DFT (PBEsol) predicts that CaNi3ZnAl (P2/m, monoclinic) (-0.5% uniaxial strain parallel to [100]) has a volume of 14.5 Å³/atom.

DFT (PBEsol) predicts that Ba3Sr3As4P2 (P-62m, hexagonal) has an elastic constant C33 of 66.59 GPa, an elastic constant C44 of 27.26 GPa, a Poisson's ratio (Hill average) of 0.281, a longitudinal speed of sound in a polycrystal of 3.936 km/s, a transverse speed of sound in a polycrystal of 2.172 km/s and an elastic Debye temperature of 228.1 K.

TM gives LaFe2Si2 (I4/mmm) a density of states within about 0.2 eV of the Fermi level of 0.672 states/eV per atom.

DFT (r2SCAN) predicts that Li4AgCl5 (R-3m) (remark: without LO-TO splitting) has a top optical phonon of 393 cm-1.

hybrid DFT (HSE06) gives Bi4Se3O4 (Amm2) (-3.6% biaxial strain in the (010) plane, other dimensions held) a theoretical band gap of 1.30 eV.

DFT (PBEsol) predicts that TiNb2Ga (P4/mmm, tetragonal) has a density of states within about 0.2 eV of the Fermi level of 0.963 states/eV per atom, a Drude plasma energy (mean over directions) of 4.790 eV, a Drude plasma energy (in the basal plane) of 5.266 eV, a Drude plasma energy (along c) of 3.656 eV, a resistivity times mean free path, ρλ (mean over directions) of 8.775 10⁻¹⁶ Ω m² and a resistivity times mean free path, ρλ (in the basal plane) of 7.497 10⁻¹⁶ Ω m².

DFT-LDA gives Ni2CuZn4 (I4/mmm) a density of states within about 0.2 eV of the Fermi level of 0.313 states/eV per atom.

MGGAC predicts that SiP (P-3m1, trigonal) ((0001)-plane biaxial strain: -2%) has a theoretical smallest direct gap of 2.722 eV. When unstrained SiP (Cmc21) is measured, the band gap is 1.71 eV.

DFT (PBEsol) gives Mg4ZnS3Se2 (R3m, rhombohedral) a mean electron mass of 0.19 m_e.

hybrid DFT (HSE06) gives Ag2CuGaF6 (C2/m, monoclinic) (remark: doubtful: it relaxed to a cell whose proportions differ from the given one's by over 8%; without LO-TO splitting) a top optical phonon of 578 cm-1.

r²SCAN0 predicts that LuAuTe2 (R-3m, rhombohedral) (same cell size and shape as ScAuTe2) has a theoretical band gap of 2.06 eV.

PET-OMat-S (machine-learned potential) predicts that MoPd8 (I4/mmm, tetragonal) (remark: without LO-TO splitting) has a top optical phonon of 204 cm-1.